First-principles data

According to PET-OMAD-S+D3(BJ) (machine-learned potential), 2H-WSe2 (space group P63/mmc) (-2% biaxial strain in the (0001) plane) has a volume of 18 Å³ per atom. In experiments on unstrained WSe2 (P63/mmc), the volume is 20.26 Å³/atom (diffraction).